CsKOsO$_4$ (space group I$\bar{4}$); PBEsol; lowest optical phonon at the zone centre (negative if imaginary): 59.83 cm⁻¹; mean electronic relative permittivity: 2.522; long-wavelength refractive index (mean over directions): 1.588
CaMg$_2$AsP (space group P$\bar{3}$m1), (2+2) SL; r²SCAN; volume: 22.4 Å³ per atom
CuHg2InSe4 (space group I-4); HSE06; volume: 27.2 Å³ per atom
Cs$_4$BeSb$_2$ (space group R$\bar{3}$m); HSE06; electron effective mass: 0.30 electron masses
AgCuHgSiSe$_4$ (space group I$\bar{4}$); HSE06; calculated smallest direct gap: 0.845 eV; hole mass (harmonic mean over directions): 0.259 m_e
CsKRb$_2$Mg$_4$P$_4$ (space group I4mm), ε$_{biax}$ = +1% in the (100) plane; PBEsol; volume: 26.8 Å³ per atom
FeB (space group P$\bar{6}$m2), ε$_{biax}$ = +2.25% in the (11$\bar{2}$0) plane; PET-OMAD-S (machine-learned potential); volume: 8.1 Å³ per atom; vs experiment: unstrained FeB (Pnma): volume = 8.23 Å³/atom (300 K, diffraction)
La$_3$SeS$_2$ (space group P$\bar{3}$m1); optB88-vdW; volume: 26.4 Å³ per atom